Computed values

According to PET-MAD-S 1.6 (machine-learned potential), Zr3N2 (space group R-3c, No. 167) has a V/N of 14.5 Å3/atom. At the PET-MAD-S 1.6 (machine-learned potential) level, silver (space group Cmcm, No. 63) shows a V/N of 17.5 Å3/atom. Measurements on Ag (Fm-3m) find a volume of 17.05 Å³/atom (293 K, diffraction). At the MACE-MPA-0 (machine-learned potential) level, güggenite (MgCu2O3) shows a V/N of 10.4 Å3/atom. Measurements on it find a volume of 9.94 Å³/atom (diffraction). At the r2SCAN level, Y2Pt2SnGe (space group P-4m2, No. 115) shows a V/N of 23.1 Å3/atom. According to MACE-MPA-0 (machine-learned potential), Ga3Al2As2Sb3 (space group Cm) has a V/N of 27.1 Å3/atom. At the MEAM (force field) level, PtCu2 (space group P-3m1, No. 164) shows a V/N of 13.2 Å3/atom. At the Stillinger-Weber (force field) level, HgTe (space group F-43m) shows a V/N of 33.7 Å3/atom. In experiments on it, the volume is 33.70 Å³/atom (diffraction). According to PBEsol, HfSnSiGeO8 (space group Imm2) has a V/N of 10.4 Å3/atom. At the PBEsol level, LiMgAs (space group F-43m) shows a V/N of 19.4 Å3/atom. At the LDA level, CaNiPI (space group R3m, No. 160) shows a V/N of 22.8 Å3/atom. According to PET-OMAD-S (machine-learned potential), Si3C2 (space group Cm) has a V/N of 11.8 Å3/atom. At the MACE-MPA-0 (machine-learned potential) level, NiZnSe2 (space group R-3m) shows a V/N of 17.6 Å3/atom.